Simulation summary

## PdTe2, two-dimensional crystal
PBEsol results
electron affinity: 3.89 eV

## Ga2NP (#166)
LDA results
volume: 12.7 Å³ per atom

## CdCoSe2 (#160)
PET-OMat-S (machine-learned potential) results
elastic constant C44: 15.45 GPa
Poisson's ratio (Hill average): 0.347
longitudinal speed of sound in a polycrystal: 3.668 km/s
transverse speed of sound in a polycrystal: 1.773 km/s
elastic Debye temperature: 202.1 K

## GeSi2 (#44), 2 GPa
GFN1-xTB (tight binding) results
volume: 22.2 Å³ per atom

## Al2PAs (#156)
PBE results
volume: 22.2 Å³ per atom

## YSc4GaN6 (#65)
PBEsol results
remark: without LO-TO splitting
highest zone-center phonon: 601 cm⁻¹

## In2BAlSb4 (#115)
vdW-DF-cx results
volume: 29.4 Å³ per atom

## GeSc2Se2Te2 (#160)
PW91 results
volume: 29.8 Å³ per atom

## CsPt2Se3 (R-3m), +1% biaxial strain in the (0001) plane
PET-OMAD-S+D3(BJ) (machine-learned potential) results
volume: 26.1 Å³ per atom

## hcp Pt (P63/mmc)
r2SCAN results
volume: 15.5 Å³ per atom
measured: Pt (Fm-3m): volume = 15.09 Å³/atom (diffraction)

## SnO, two-dimensional crystal, +4% in-plane uniaxial strain perpendicular to the shortest lattice vector
rSCAN results
remark: doubtful: it relaxed to a cell whose proportions differ from the given one's by over 8%
electron effective mass: 0.54 electron masses

## HgZn2S3 (P3m1), +0.5% biaxial strain in the (0001) plane
PBEsol results
volume: 21.3 Å³ per atom

## antifluorite Cu2Se (#225)
PBE+D4 results
volume: 15.9 Å³ per atom
measured: Cu2Se (F-43m): volume = 16.60 Å³/atom (diffraction)

## fcc Ir (Fm-3m)
PBEsol results
volume: 14.0 Å³ per atom
measured: volume = 14.15 Å³/atom (diffraction)

## HfTiN2 (#59), +1.5% equibiaxial strain in (001)
PET-OMAD-S (machine-learned potential) results
volume: 10.6 Å³ per atom

## Li2Sr2Mg2O5 (P-3m1)
SCAN results
volume: 11.6 Å³ per atom

## TaMo (Cmmm)
PET-OMat-S (machine-learned potential) results
volume: 16.9 Å³ per atom

## HfZr3Si4 (#59)
PET-OMAD-S (machine-learned potential) results
formation energy: -0.62 eV per atom

## WMoS2Te2, sheet, +2.4% biaxial strain in its plane
r2SCAN results
mean distance to the nearest neighbour: 2.519 Å
height between the outermost atoms: 3.588 Å
shortest distance from W to its first shell of neighbours: 2.397 Å
longest distance from W to its first shell of neighbours: 2.397 Å

## GdYO3 (#156)
HSE06 results
remark: doubtful: the step to a band edge, which was taken from another method's bands, may not hold here
calculated band gap: 5.68 eV

## KCu2TaSe4 (#40), +2% biaxial strain in (010), no Poisson relaxation
PBEsol results
calculated smallest direct gap: 1.699 eV

## Ta2NbN3 (#44), under uniaxial strain of +2.4% in the [001] direction
PBEsol results
density of states within about 0.4 eV of the Fermi level: 0.085 states/eV per atom
energy relative to the unstrained cell: 10.37 meV/atom
uniaxial stress, positive in tension: 13.11 GPa

## LaVSe4 (P-6m2)
PBE+D3(BJ) results
magnetic moment: 0.33 μB per atom

## Al4PAsSb2 (P3m1)
rSCAN results
volume: 25.4 Å³ per atom

## CrN (I4/mmm), -1.2% biaxial strain in the (100) plane
PBEsol results
lattice constant c: 4.011 Å
density: 6.595 g/cm³
mean distance to the nearest neighbour: 2.005 Å
shortest distance from N to its first shell of neighbours: 2.005 Å
longest distance from N to its first shell of neighbours: 2.036 Å
strain normal to the (100) plane: 0.850 %
measured: unstrained CrN (cubic, Fm-3m): density = 6.14 g/cm³ (theoretical)

## Ba-122 (BaFe2As2), -1.5% biaxial strain in (001), no Poisson relaxation
revPBE results
remark: doubtful
density of states within about 0.2 eV of the Fermi level: 0.693 states/eV per atom

## Mn2Ag4GaSi (#166)
PBE results
density: 8.074 g/cm³
mean distance to the nearest neighbour: 2.759 Å
lattice constant a: 4.532 Å
lattice constant c: 22.18 Å
mean distance from the Si site to its 14 nearest neighbours: 2.955 Å

## NaClF2 (#166)
GW (G₀W₀@PBE) results
calculated band gap: 6.95 eV

## stannite Cu2HgGeS4, +2.25% equibiaxial strain in (001)
r2SCAN results
lowest optical phonon at the zone centre (negative if imaginary): 43.43 cm⁻¹

## TaTiN2 (Imm2)
r2SCAN results
formation energy: -1.44 eV per atom

## Ga3Al2P3As2 (#160)
SCAN results
remark: doubtful: it includes the strain energy of another functional's geometry
formation energy: -0.52 eV per atom

## WMoS3Te (P3m1)
GW (G₀W₀@PBE) results
calculated smallest direct gap: 1.671 eV